{"formula": "LuBiO2Cl2", "sg": "P4mm", "xc": "r2SCAN meta-GGA", "D_calc [g/cm3]": 7.74, "ΔE vs. competing phases [meV per atom]": 38, "E_coh [eV/atom]": 4.81}
{"formula": "CsPt2P2", "sg": "I4/mmm", "xc": "r2SCAN+rVV10", "calculated band gap [eV]": 0.00}
{"formula": "Hf2Te (112) surface", "sg": "I4/mmm", "xc": "r2SCAN+rVV10", "vacuum work function [eV]": 3.84}
{"formula": "Ag2WSe4", "sg": "I-42m", "xc": "vdW-DF-cx", "formation energy from the elements [eV/atom]": -0.13}
{"formula": "MoSe2, doped with 10^19.78 cm⁻³ Nb, grown at 1100 °C with anion share 0.7", "xc": "VASP (PBEsol)", "remark": "an upper limit", "log10 of the number of compensating elementary charges per cm³": 12}
{"formula": "Eu2SeF2", "sg": "I4/mmm", "xc": "r2SCAN meta-GGA", "remark": "the magnetic order is undecided", "maximum atomic magnetic moment μ_max [Bohr magnetons]": 6.74, "magnetization [T]": 1.63, "lowest energy among non-FM spin configurations, referenced to FM [meV per magnetic atom]": 0.0}
{"formula": "La8Sb7", "sg": "Fm-3m", "xc": "r2SCAN meta-GGA", "formation energy from the elements [eV/atom]": -1.39}
{"formula": "Pb2MgWO6", "sg": "Fm-3m", "xc": "r2SCAN+rVV10", "D_calc [g/cm3]": 9.53, "ΔE vs. competing phases [meV per atom]": 11, "E_coh [eV/atom]": 5.49, "lab value": "Pb2MgWO6 (C2221): density 9190 kg/m³"}
{"formula": "crystal of Ga2O3 with magnesium doping of 10^18 per cm³, thermally annealed at 700 °C following 800 °C growth at anion share 0.9 under hydrogen at 10^−2 bar", "xc": "VASP (PBEsol with hybrid band edges)", "remark": "hydrogen from H2 or its compound with the anion, whichever gives it the lower chemical potential", "acceptor ionization energy [eV]": 1.14}
{"formula": "MnPtSb", "sg": "F-43m", "xc": "r2SCAN meta-GGA", "V/N [Å3/atom]": 20.0, "lab value": "volume 19.81 Å³/atom (diffraction)"}
{"formula": "GaP, doped with 10^19.3 cm⁻³ Be, grown at 1000 °C with anion share 0.5 and 10^−1 bar of hydrogen, annealed at 475 °C", "xc": "Our DFT code (r2SCAN)", "log10 of the hole concentration in cm⁻³": 19.30, "μ − μ_sat [eV]": -0.520}
{"formula": "hBN with C on B(0,0) N(-1,-2)", "xc": "ΔSCF with r2SCAN", "triplet-state energy [eV]": 1.86}